{"formula": "cubic boron monoarsenide", "xc": "HSE06 with spin-orbit coupling", "theoretical band gap [eV]": 1.75, "expt.": "band gap = 1.81 eV (cubic)"}
{"formula": "chalcopyrite copper gallium ditelluride", "sg": "#122", "xc": "DFT-HSE06", "theoretical band gap [eV]": 1.40, "expt.": "band gap = 1.2 eV"}
{"formula": "tetragonal dysprosium orthoniobate", "xc": "DFT-HSE06", "remark": "4f levels left out", "theoretical band gap [eV]": 5.58, "expt.": "DyNbO4 (monoclinic fergusonite, C2/c): band gap = 4.9 eV (powder, 300 K, diffuse reflectance)"}
{"formula": "Gd3GaO6 (gadolinium gallium oxide)", "sg": "#148", "xc": "DFT-HSE06", "theoretical band gap [eV]": 5.47}
{"formula": "CaZn4O5 (calcium zinc oxide)", "sg": "#156", "xc": "DD-r2SCANH with spin-orbit coupling", "theoretical band gap [eV]": 2.88}
{"formula": "TlSbF6 (thallium(I) hexafluoroantimonate)", "sg": "#148", "xc": "DD-RSH-CAM with spin-orbit coupling", "theoretical band gap [eV]": 7.45}
{"formula": "Li2ZrF6", "sg": "P-31m", "xc": "DFT-HSE06", "theoretical band gap [eV]": 9.05}
{"formula": "paraelectric antimony sulphoiodide", "xc": "DFT-HSE06", "theoretical band gap [eV]": 2.29, "expt.": "band gap = 1.9 eV (powder, room-temperature diffuse reflectance)"}